{"compound": "chalcopyrite ZnGeAs2", "space_group": "I-42d, No. 122", "system": "+3.6% biaxial strain parallel to (001)", "method": "r2SCAN meta-GGA", "strain normal to the (001) plane [%]": -3.389}
{"compound": "InGaAl4P2As4", "space_group": "Cm", "method": "PET-OMat-S (machine-learned potential)", "remark": "without LO-TO splitting", "top optical phonon [cm-1]": 419}
{"compound": "double perovskite Ba2ScTaO6", "space_group": "Fm-3m", "method": "DSH", "calculated band gap [eV]": 5.9, "experimental value": "band gap 4.66 eV (powder, diffuse reflectance)"}
{"compound": "K1 Li1 Mg1 Te2", "space_group": "I-4m2, No. 119", "method": "N12-SX", "calculated smallest direct gap [eV]": 3.290, "hole mass (harmonic mean over directions) [m_e]": 0.663}